Simulation summary

At the DFT-r2SCAN level, NaCl-type yttrium monosulphide shows a plasma energy of 6.9 eV, a root mean square Fermi speed of 0.92 ×10⁶ m/s, a states of both spins at Fermi level of 0.45 per eV per atom, an electron phonon coupling lambda of 0.71, a transport electron phonon coupling of 1.01 and a phonon energy below which half of the transport coupling lies of 12 meV.

According to DFT-r2SCAN, SrRh2B2 (Fddd) has a plasma energy of 2.3 eV, a root mean square Fermi speed of 0.43 ×10⁶ m/s, a states of both spins at Fermi level of 0.17 per eV per atom, an electron phonon coupling lambda of 0.20, a transport electron phonon coupling of 0.20 and a phonon energy below which half of the transport coupling lies of 27 meV.

According to DFT-r2SCAN, Al5Ba3 (P6_3/mmc, #194) has a plasma energy of 2.5 eV, a root mean square Fermi speed of 0.36 ×10⁶ m/s, a states of both spins at Fermi level of 0.52 per eV per atom, an electron phonon coupling lambda of 0.96, a transport electron phonon coupling of 0.91 and a phonon energy below which half of the transport coupling lies of 9.6 meV.

Measurements on IrTe2 (P-3m1) find a plasma energy of 4.84 eV (single crystal, in the basal plane, 300 K, reflectance). According to DFT-r2SCAN, 1T-iridium ditelluride has a plasma energy of 4.8 eV, a root mean square Fermi speed of 0.60 ×10⁶ m/s, a coupling weighted logarithmic mean phonon energy of 9.1 meV, a coupling weighted root mean square phonon energy of 12 meV, a lambda times mean square phonon energy of 130 meV² and a phonon energy below which half of lambda lies of 8.9 meV.

At the DFT-PBEsol level, TiNiSi-type NiMnSi shows a plasma energy (carriers by spin, majority) of 2.4 eV, a states at Fermi level (carriers by spin, majority) of 0.11 per eV per atom, an electron phonon coupling lambda (carriers by spin, majority) of 0.14, a transport electron phonon coupling (carriers by spin, majority) of 0.17, a plasma energy (carriers by spin, minority) of 1.4 eV and a states at Fermi level (carriers by spin, minority) of 0.53 per eV per atom.

According to DFT-r2SCAN, Ni16La7 (I-42m, #121) has a plasma energy (a) of 1.7 eV and a plasma energy (c) of 1.9 eV.

At the DFT-r2SCAN level, Al4AuPt (P4/mmm, #123) shows a plasma energy (a) of 7.8 eV and a plasma energy (c) of 7.6 eV.

According to DFT-r2SCAN, Zr4SiN2 (Cmcm, #63) has a plasma energy (a) of 3.5 eV, a plasma energy (b) of 2.1 eV and a plasma energy (c) of 2.8 eV.

According to DFT-r2SCAN, Pt2PdCa2 (Immm, #71) has a plasma energy of 3.6 eV, a root mean square Fermi speed of 0.53 ×10⁶ m/s, a states of both spins at Fermi level of 0.37 per eV per atom, an electron phonon coupling lambda of 0.25, a transport electron phonon coupling of 0.21 and a phonon energy below which half of the transport coupling lies of 10 meV.

According to DFT-r2SCAN, SmNiGe3 (Cmmm) has a plasma energy (a) of 4.8 eV, a plasma energy (b) of 2.5 eV and a plasma energy (c) of 4.5 eV.

At the DFT-r2SCAN level, GaCu2Ca5 (I4/mcm, #140) shows a plasma energy of 2.4 eV, a root mean square Fermi speed of 0.32 ×10⁶ m/s, a coupling weighted logarithmic mean phonon energy of 10 meV, a coupling weighted root mean square phonon energy of 13 meV, a lambda times mean square phonon energy of 51 meV² and a phonon energy below which half of lambda lies of 11 meV.

According to DFT-r2SCAN, SnZn5Nd2 (Cmcm, #63) has a plasma energy of 3.0 eV, a root mean square Fermi speed of 0.42 ×10⁶ m/s, a states of both spins at Fermi level of 0.40 per eV per atom, an electron phonon coupling lambda of 0.42, a transport electron phonon coupling of 0.43 and a phonon energy below which half of the transport coupling lies of 11 meV.

At the DFT-r2SCAN level, Sc3ZnO (Cmcm) shows a plasma energy of 2.4 eV, a root mean square Fermi speed of 0.30 ×10⁶ m/s, a coupling weighted logarithmic mean phonon energy of 19 meV, a coupling weighted root mean square phonon energy of 24 meV, a lambda times mean square phonon energy of 120 meV² and a phonon energy below which half of lambda lies of 19 meV.

At the DFT-r2SCAN level, Pt2SrSi (P6_222, #180) shows a plasma energy (a) of 2.8 eV and a plasma energy (c) of 2.7 eV.

At the DFT-r2SCAN level, HfScN2 (P4/mmm, #123) shows a plasma energy of 6.9 eV, a root mean square Fermi speed of 1.01 ×10⁶ m/s, a states of both spins at Fermi level of 0.20 per eV per atom, an electron phonon coupling lambda of 0.41, a transport electron phonon coupling of 0.54 and a phonon energy below which half of the transport coupling lies of 38 meV.

According to DFT-r2SCAN, Pt3Pa (P6_3/mmc, #194) has a plasma energy (a) of 3.6 eV and a plasma energy (c) of 3.0 eV.

At the DFT-r2SCAN level, NiYC2 (Amm2, #38) shows a plasma energy of 3.2 eV, a root mean square Fermi speed of 0.42 ×10⁶ m/s, a coupling weighted logarithmic mean phonon energy of 25 meV, a coupling weighted root mean square phonon energy of 43 meV, a lambda times mean square phonon energy of 980 meV² and a phonon energy below which half of lambda lies of 23 meV.

According to PBEsol+SOC, hafnium silicon selenide (P4/nmm, #129) has a plasma energy of 2.5 eV, a root mean square Fermi speed of 0.55 ×10⁶ m/s, a coupling weighted logarithmic mean phonon energy of 21 meV, a coupling weighted root mean square phonon energy of 27 meV, a lambda times mean square phonon energy of 110 meV² and a phonon energy below which half of lambda lies of 21 meV.

According to PBEsol+SOC, Zr3Hg (Pm-3n) has a plasma energy of 3.6 eV, a root mean square Fermi speed of 0.39 ×10⁶ m/s, a coupling weighted logarithmic mean phonon energy of 15 meV, a coupling weighted root mean square phonon energy of 17 meV, a lambda times mean square phonon energy of 85 meV² and a phonon energy below which half of lambda lies of 16 meV.

According to PBEsol+SOC, SnRhLa (P-62m, #189) has a plasma energy (a) of 2.5 eV and a plasma energy (c) of 2.8 eV.

According to DFT-r2SCAN, ThCr2Si2-type Co2ScSi2 has a plasma energy of 4.1 eV, a root mean square Fermi speed of 0.47 ×10⁶ m/s, a coupling weighted logarithmic mean phonon energy of 27 meV, a coupling weighted root mean square phonon energy of 32 meV, a lambda times mean square phonon energy of 210 meV² and a phonon energy below which half of lambda lies of 25 meV.

At the DFT-r2SCAN level, Pd3Ti2 (Cmcm, #63) shows a plasma energy of 3.0 eV, a root mean square Fermi speed of 0.29 ×10⁶ m/s, a states of both spins at Fermi level of 0.64 per eV per atom, an electron phonon coupling lambda of 0.40, a transport electron phonon coupling of 0.40 and a phonon energy below which half of the transport coupling lies of 12 meV.

At the DFT-r2SCAN level, Cu3Ni2Y (P6/mmm, #191) shows a plasma energy (a) of 4.0 eV and a plasma energy (c) of 4.4 eV.

According to DFT-r2SCAN, Mn5Si3-type Zr5Si3 has a plasma energy (a) of 2.4 eV and a plasma energy (c) of 3.4 eV.